With HSE12+SOC, we obtain for Ca2Zn2SiGe [P-6m2, No. 187] an atomic volume of 21.7 Å³ per atom.
Calculations on tetragonal Al$_{2}$CuRh [P4/mmm] with PBEsol yield an atomic volume of 13.1 Å³ per atom.
With PBEsol, we obtain for hexagonal CuSnSr [P6$_{3}$/mmc] an atomic volume of 26.3 Å³ per atom.
With PBEsol, we obtain for chalcopyrite zinc silicon phosphide an atomic volume of 18.7 Å³ per atom.
With LDA, we obtain for orthorhombic Cd$_{4}$MgS$_{2}$Se$_{3}$ [Imm2] an atomic volume of 25.9 Å³ per atom.
With LDA, we obtain for HgYOSe [C2] an atomic volume of 19.7 Å³ per atom.
With MACE-MPA-0 (machine-learned potential), we obtain for orthorhombic NiTaW [Ima2] an atomic volume of 14.9 Å³ per atom.
With HISS, we obtain for trigonal C$_{6}$Ta$_{4}$TiV [P$\bar{3}$m1] an atomic volume of 10.4 Å³ per atom.
With SCAN, we obtain for Pt [Fm-3m] an atomic volume of 14.8 Å³ per atom. In the lab, it shows a volume of 15.08 Å³/atom (diffraction).
With PET-OMat-S (machine-learned potential), we obtain for tetragonal AuInNi$_{2}$ [I$\bar{4}$m2] an atomic volume of 14.8 Å³ per atom.
With r2SCAN0, we obtain for tetragonal Ag$_{2}$Cu$_{2}$Te$_{4}$Ti [I$\bar{4}$2m] (ε$_{biax}$ = +1.5% in the (001) plane) an atomic volume of 27.2 Å³ per atom.
With PBEsol, we obtain for tetragonal Al$_{4}$CuMo [P4/mmm] an atomic volume of 16.9 Å³ per atom.
Calculations on cubic F$_{6}$Ga$_{2}$Pd [Fm$\bar{3}$m] with LDA yield an atomic volume of 13.4 Å³ per atom.
With HSE06, we obtain for orthorhombic ScGe$_{2}$ (scandium digermanide) [Cmcm] (uniaxially strained by +3.6% along [001]) an atomic volume of 18.6 Å³ per atom.
Calculations on tetragonal Cd$_{4}$Se$_{5}$Sn [I$\bar{4}$] with LDA yield an atomic volume of 29.1 Å³ per atom.
Calculations on tetragonal MoTi$_{7}$ [P4/mmm] with PBEsol yield an atomic volume of 16.2 Å³ per atom.